Compound, Space group, Case, Theory, Remark, Result, experiment
In6N2P3As, P3m1, -, DFT (PBEsol), -, compression modulus 74 GPa, -
Ba2La2O2SeS2, C2/m, -, DFT (PBEsol), -, compression modulus 39 GPa, -
LaPO4, I41/a, in the unit cell of LaAsO4, DFT (PBEsol), without LO-TO splitting, highest phonon wavenumber at q = 0 (without LO–TO splitting) 922 1/cm, "unstrained LaPO4 (P21/c): highest zone-centre phonon 1092 cm⁻¹ (powder, 295 K, infrared absorption)"
KLi2CuO2, I4/mmm, -, AFQMC, -, energy of cohesion 3.645 eV atom⁻¹, -
IrAsTe, Pmn21, -, PET-OMAD-S (machine-learned potential), -, arithmetic mean of the Voigt and Reuss shear moduli 71.53 GPa; E_Hill 182.6 GPa; Voigt-Reuss-Hill Poisson ratio ν_VRH 0.276; polycrystalline longitudinal elastic wave velocity vl 4.663 km/s; isotropic aggregate VS 2.592 km/s; θD from elastic constants 313.9 K, -
InAlB2N4, I-42m, -, RPA@r2SCAN, -, ΔEf -0.50 eV atom⁻¹, -
Na2CdSnSe4, I-4, -, DFT (PBEsol), -, ΔEf -0.70 eV atom⁻¹, -
PbSi3Ge4, R3m, -, DFT (PBEsol), -, DOS within ~0.2 eV of EF 0.159 states/eV per atom, -
GaAl2BP4, P3m1, -, PET-OMAD-S (machine-learned potential), -, ΔEf -0.30 eV atom⁻¹, -
SrBaNBr, R-3m, -, PET-MAD-S 1.6+D3(BJ) (machine-learned potential), -, compression modulus 45 GPa, -
HgAlInSe4, I-4, -, DFT (PBEsol), -, hole conductivity effective mass (directional harmonic mean) 0.230 mₑ; arithmetic mean of the Voigt and Reuss shear moduli 16.36 GPa; E_Hill 41.97 GPa; elastic tensor component C11 46.21 GPa; elastic tensor component C12 20.66 GPa; elastic tensor component C13 27.87 GPa, -
B2S3, Cmc21, -, MACE-MPA-0 (machine-learned potential), without LO-TO splitting, highest phonon wavenumber at q = 0 (without LO–TO splitting) 666 1/cm, -